DFT results

Formula  Space group  Case  experimental value  Method  Remark  Result
MoReS<sub>2</sub>Te<sub>2</sub>  Imm2  neutral Te self-interstitial, 24-atom cell, from the pure elements  -  optB88-vdW  doubtful: it includes the strain energy of another functional's geometry  formation energy E<sub>f</sub> 4.24 eV
MnO  -  slab cut parallel to the (110) plane, about 9 Å thick, with Co for the outermost Mn  -  PBE  -  calculated band-gap energy 0.00 eV
Mo<sub>3</sub>B<sub>2</sub>  P4/mbm  B-site C, 1 in 12  -  r2SCAN+SOC  doubtful: it includes the strain energy of another functional's geometry  substitution energy E<sub>sub</sub> 1.99 eV
Sn7S2Se5  C2/m  (110) surface, 8.1 Å film  -  r²SCAN  -  calculated band-gap energy 0.84 eV
ordered PtGe<sub>0.25</sub>Si<sub>0.75</sub>  P2<sub>1</sub>/m  Pt-site Ag (next to 2 Ge, 4 Pt and 4 Si), 12.5% Ag  -  r²SCAN  -  mean density of states in a window of roughly ±0.4 eV centred on E<sub>F</sub> 0.276 states/eV per atom
ordered Al<sub>0.5</sub>In<sub>0.5</sub>N  P3m1  -  -  MACE-MPA-0 (machine-learned potential)  doubtful: the cell and its end members may not have kept one structure  mixing energy relative to AlN and InN in the P63mc structure 104.8 meV/atom
ZrTiSi2  Pmn21  (100) surface, 5.6 Å film  -  LDA  -  mean density of states in a window of roughly ±0.2 eV centred on E<sub>F</sub> 0.551 states/eV per atom
K<sub>4</sub>CdAs<sub>2</sub>  R-3m  K-site Ca (10-fold site), 1 in 16  -  PET-OMat-S (machine-learned potential)  -  substitution energy E<sub>sub</sub> -0.53 eV
Ni<sub>3</sub>O<sub>4</sub>  I4<sub>1</sub>/amd  O-site F, 1 in 16  -  PBEsol  doubtful  mean density of states in a window of roughly ±0.4 eV centred on E<sub>F</sub> 0.514 states/eV per atom; spin polarization P close to the Fermi level 73.73 %; net spin magnetisation per cell 0.993 Bohr magnetons; maximum atom-resolved spin moment 1.126 Bohr magnetons
Ta3NbC4  P4/mmm  (110) surface, 4.5 Å film  -  PBE  -  γ<sub>surf</sub> 1.68 J/m²
GaSb  I-4m2  (100)-oriented surface, 10.9 Å film  -  r²SCAN  -  mean NN distance 2.883 Å; slab thickness d between the centres of the outermost atoms 9.570 Å; shortest interatomic distance 2.882 Å
MgAlB4  Immm  -  -  PET-OMat-S (machine-learned potential)  -  volume 8.9 A^3/atom
ordered Cs<sub>0.25</sub>K<sub>0.75</sub>Cl  Pm-3m  -  -  HSE06  -  calculated maximum gap around the Fermi energy 5.822 eV; calculated E<sub>gap</sub> (HOMO-LUMO) 5.822 eV
Mg<sub>2</sub>CdO<sub>3</sub>  Immm  (010)-oriented surface, 6.7 Å film  -  PBE0@PBE  -  calculated band-gap energy 3.95 eV
ordered GaP<sub>0.8</sub>Sb<sub>0.2</sub>  Imm2  (100)-oriented surface, 8.0 Å film  -  HSE06@PBE  -  CBM depth below vacuum 3.77 eV
ZrTiO4  P2/c  -  ZrTiO4 (alloy, Pbcn): band gap 3.65 eV (diffuse reflectance at room temperature)  PBE  -  calculated band-gap energy 2.75 eV
SrPbF<sub>4</sub>  R-3m  -  -  PBEsol  -  electron effective mass m* 0.59 m_e
zincblende InSb  F-43m  -  -  PBE  doubtful  ω<sub>max</sub>(Γ) of the simulation cell 160.0 cm-1
CoPt<sub>2</sub>Ni  Pmmm  (110)-oriented surface, 4.3 Å film  -  PW91  doubtful: it includes the strain energy of another functional's geometry  γ<sub>surf</sub> 1.86 J/m²
ZrNi<sub>5</sub>  F-43m  neutral Zr monovacancy, 24-atom cell, Zr-rich  -  PET-OMat-S (machine-learned potential)  -  formation energy E<sub>f</sub> 5.44 eV
GaAlO<sub>3</sub>  R-3  (0001)-oriented surface, 17.9 Å film  -  MACE-MPA-0+D3(BJ) (machine-learned potential)  -  γ<sub>surf</sub> 1.43 J/m²
ordered In<sub>1.5</sub>Al<sub>0.5</sub>O<sub>3</sub>  R3  -  -  PBE+D3(BJ)  doubtful  hole effective mass m<sub>h</sub>* harmonically averaged over directions 2.630 m_e
AgCu<sub>6</sub>  C2/m  -  -  EAM (force field)  -  bulk modulus K 141 GPa
ZrCl<sub>4</sub>  P2/c  -  -  revPBE  -  calculated band-gap energy 3.61 eV
CoSe  P6<sub>3</sub>/mmc  (10-10)-oriented surface, 9.2 Å film  -  PBE  doubtful: it includes the strain energy of another functional's geometry  γ<sub>surf</sub> 0.53 J/m²
InGa<sub>3</sub>AlSb<sub>5</sub>  Imm2  neutral Sb monovacancy (site 3 of 5), 30-atom cell  -  PBE  -  calculated maximum gap around the Fermi energy 0.246 eV; calculated E<sub>gap</sub> (HOMO-LUMO) 0.000 eV
ordered In<sub>0.5</sub>Al<sub>0.5</sub>Sb  Cm  In-site Hf (site 1 of 2), 25% Hf  -  revPBE  doubtful: the moment doesn't fit the electron count, so bands are partly filled on this k-mesh  net spin magnetisation per cell 0.759 Bohr magnetons; maximum atom-resolved spin moment 0.321 Bohr magnetons
GaAlB<sub>2</sub>N<sub>4</sub>  P3m1  (11-20)-oriented surface, 5.7 Å film  -  PBEsol  -  mean NN distance 1.551 Å; slab thickness d between the centres of the outermost atoms 4.777 Å; shortest interatomic distance 1.443 Å
Sc<sub>8</sub>AlInN<sub>10</sub>  P2/m  -  -  LDA  -  bulk modulus K 227 GPa
hexagonal diamond Sn  -  (0001)-oriented surface, 3.8 Å film, hydrogen-capped  bulk Sn (Fd-3m): band gap 0 eV (at an unstated temperature)  vdW-DF-C09  -  calculated minimum direct band gap 0.648 eV
YCu  Pm-3m  (110) surface, 12.1 Å film  -  PBE  doubtful: it includes the strain energy of another functional's geometry  γ<sub>surf</sub> 1.08 J/m²
ordered Sn<sub>0.5</sub>Si<sub>0.5</sub>O<sub>2</sub>  Cmmm  Sn-site Al, under +1% of biaxial strain in the (001) plane ({001} on the underlying tetragonal axes), 1 in 4  -  PBEsol  -  a-axis length 6.338 Å; unit-cell edge length b 6.501 Å; lattice parameter c 2.873 Å; average bond length at the dopant site (6 nearest neighbors) 1.947 Å; relative variation of the volume per atom -2.193 %